compound & space group & theory & result & experiment \\
\hline
TlSc2RbSe4 & P-6m2 & rSCAN & mean electron effective mass 0.84 electron masses & - \\
ScY4P5 & I4/m & PET-OMat-S (machine-learned potential) & bulk modulus 84 GPa & - \\
barium indate (Ba2In2O5) & Ima2 & PBEsol & volume 16.9 Å³ per atom & volume = 16.97 Å³/atom (diffraction) \\
BaMgAsO4F & C2/c & PBEsol & formation energy -2.48 eV per atom & - \\